r²SCAN+rVV10, harmonic run on In2SbAs (space group P-4m2, #115) finished: min. cell-doubling phonon freq. (r2SCAN, imaginary as negative) = 35 cm^-1, maximum Γ-point phonon frequency ω_max (r²SCAN, no non-analytic term correction) = 202 cm^-1, r2SCAN wavenumber of the lowest Γ-point optical phonon (negative when imaginary) = 44 cm^-1, r2SCAN phonon frequency averaged over all modes = 131 cm^-1, r2SCAN ZPE = 24.3 meV/atom, ω_upper/ω_lower of the lowest phonon gap (r2SCAN, 1 if none) = 1
r²SCAN+rVV10, harmonic run on Mg3CdTe4 (space group P-4m2, #115) finished: min. cell-doubling phonon freq. (r2SCAN, imaginary as negative) = 23 cm^-1, maximum Γ-point phonon frequency ω_max (r²SCAN, no non-analytic term correction) = 286 cm^-1, r2SCAN wavenumber of the lowest Γ-point optical phonon (negative when imaginary) = 36 cm^-1, r2SCAN phonon frequency averaged over all modes = 146 cm^-1, r2SCAN ZPE = 27.1 meV/atom, ω_upper/ω_lower of the lowest phonon gap (r2SCAN, 1 if none) = 1.09
r²SCAN+rVV10, harmonic run on Ag2InAlSe4 (space group I-4) finished: min. cell-doubling phonon freq. (r2SCAN, imaginary as negative) = 21 cm^-1, maximum Γ-point phonon frequency ω_max (r²SCAN, no non-analytic term correction) = 353 cm^-1, r2SCAN wavenumber of the lowest Γ-point optical phonon (negative when imaginary) = 20 cm^-1, r2SCAN phonon frequency averaged over all modes = 147 cm^-1, r2SCAN ZPE = 27.4 meV/atom, ω_upper/ω_lower of the lowest phonon gap (r2SCAN, 1 if none) = 1.13
r²SCAN+rVV10, harmonic run on MgZn2Te3 (space group Cc, #9) finished: min. cell-doubling phonon freq. (r2SCAN, imaginary as negative) = 33 cm^-1, maximum Γ-point phonon frequency ω_max (r²SCAN, no non-analytic term correction) = 267 cm^-1, r2SCAN wavenumber of the lowest Γ-point optical phonon (negative when imaginary) = 41 cm^-1, r2SCAN phonon frequency averaged over all modes = 139 cm^-1, r2SCAN ZPE = 25.8 meV/atom, ω_upper/ω_lower of the lowest phonon gap (r2SCAN, 1 if none) = 1.2
r²SCAN+rVV10, harmonic run on Na2PtTe2 (space group Cmc21, #36) finished: min. cell-doubling phonon freq. (r2SCAN, imaginary as negative) = 12 cm^-1, maximum Γ-point phonon frequency ω_max (r²SCAN, no non-analytic term correction) = 200 cm^-1, r2SCAN wavenumber of the lowest Γ-point optical phonon (negative when imaginary) = 18 cm^-1, r2SCAN phonon frequency averaged over all modes = 117 cm^-1, r2SCAN ZPE = 21.8 meV/atom, ω_upper/ω_lower of the lowest phonon gap (r2SCAN, 1 if none) = 1
r²SCAN+rVV10, harmonic run on chalcopyrite CuGaTe2 (space group I-42d) finished: min. cell-doubling phonon freq. (r2SCAN, imaginary as negative) = 43 cm^-1, maximum Γ-point phonon frequency ω_max (r²SCAN, no non-analytic term correction) = 210 cm^-1, r2SCAN wavenumber of the lowest Γ-point optical phonon (negative when imaginary) = 58 cm^-1, r2SCAN phonon frequency averaged over all modes = 134 cm^-1, r2SCAN ZPE = 24.9 meV/atom, ω_upper/ω_lower of the lowest phonon gap (r2SCAN, 1 if none) = 1.08
r²SCAN+rVV10, harmonic run on KAg2TaSe4 (space group Ama2, #40) finished: min. cell-doubling phonon freq. (r2SCAN, imaginary as negative) = -24 cm^-1, maximum Γ-point phonon frequency ω_max (r²SCAN, no non-analytic term correction) = 279 cm^-1, r2SCAN wavenumber of the lowest Γ-point optical phonon (negative when imaginary) = 12 cm^-1, maximum phonon wavenumber at the r2SCAN level = 284 cm^-1, r²SCAN minimum phonon frequency (negative if imaginary, otherwise set to 0) = -24 cm^-1
r²SCAN+rVV10, harmonic run on CaAg2SiSe4 (space group I222, #23) finished: min. cell-doubling phonon freq. (r2SCAN, imaginary as negative) = -38 cm^-1, maximum Γ-point phonon frequency ω_max (r²SCAN, no non-analytic term correction) = 412 cm^-1, r2SCAN wavenumber of the lowest Γ-point optical phonon (negative when imaginary) = 37 cm^-1, maximum phonon wavenumber at the r2SCAN level = 430 cm^-1, r²SCAN minimum phonon frequency (negative if imaginary, otherwise set to 0) = -38 cm^-1
r²SCAN+rVV10, harmonic run on K2TeSe3 (space group P21/c, #14) finished: min. cell-doubling phonon freq. (r2SCAN, imaginary as negative) = 10 cm^-1, maximum Γ-point phonon frequency ω_max (r²SCAN, no non-analytic term correction) = 237 cm^-1, r2SCAN wavenumber of the lowest Γ-point optical phonon (negative when imaginary) = 16 cm^-1, r2SCAN phonon frequency averaged over all modes = 114 cm^-1, r2SCAN ZPE = 21.2 meV/atom, ω_upper/ω_lower of the lowest phonon gap (r2SCAN, 1 if none) = 1.37
r²SCAN+rVV10, harmonic run on Ba2ThSe4 (space group Pbam, #55) finished: min. cell-doubling phonon freq. (r2SCAN, imaginary as negative) = 24 cm^-1, maximum Γ-point phonon frequency ω_max (r²SCAN, no non-analytic term correction) = 198 cm^-1, r2SCAN wavenumber of the lowest Γ-point optical phonon (negative when imaginary) = 41 cm^-1, r2SCAN phonon frequency averaged over all modes = 110 cm^-1, r2SCAN ZPE = 20.4 meV/atom, upper bound of the lowest-frequency phonon gap divided by its lower bound (r²SCAN including dispersion interactions, 1 without a gap) = 1
r²SCAN+rVV10, harmonic run on La5Zn2O2 (space group Ima2, #46) finished: min. cell-doubling phonon freq. (r2SCAN, imaginary as negative) = 17 cm^-1, maximum Γ-point phonon frequency ω_max (r²SCAN, no non-analytic term correction) = 400 cm^-1, r2SCAN wavenumber of the lowest Γ-point optical phonon (negative when imaginary) = 25 cm^-1, r2SCAN phonon frequency averaged over all modes = 144 cm^-1, r2SCAN ZPE = 26.9 meV/atom, ω_upper/ω_lower of the lowest phonon gap (r2SCAN, 1 if none) = 1.1
r²SCAN+rVV10, harmonic run on Pb3SnTe4 (space group P4/mmm, #123) finished: min. cell-doubling phonon freq. (r2SCAN, imaginary as negative) = -32 cm^-1, maximum Γ-point phonon frequency ω_max (r²SCAN, no non-analytic term correction) = 110 cm^-1, r2SCAN wavenumber of the lowest Γ-point optical phonon (negative when imaginary) = -37 cm^-1, maximum phonon wavenumber at the r2SCAN level = 126 cm^-1, r²SCAN minimum phonon frequency (negative if imaginary, otherwise set to 0) = -37 cm^-1; vs lab value: Sn0.25Pb0.75Te (alloy, Fm-3m): highest zone-centre phonon = 35.7 cm⁻¹ (film, 300 K, infrared reflectivity)